Simulation summary

When SrMgZn2Al2 (#164) is calculated with PBEsol, the ΔHf is -0.2 eV atom⁻¹.
When Zr2InN MAX phase ((11-20) biaxial strain, ε∥ = +2%, ε⊥ = 0) is calculated with vdW-DF3-opt2, the computed VBM–CBM gap is 0.0 eV.
We ran DD-RSH-CAM+SOC on Cs2TiBr4Cl2 (#139) and found that its computed VBM–CBM gap is 4.3 eV.
We ran r²SCAN+D4 on h-magnesium oxide (#194) (external pressure of 8 GPa) and found that its V/N is 10 Å^3/atom. Measurements on MgO (Fm-3m) at ambient pressure find a volume of 9.33 Å³/atom (diffraction).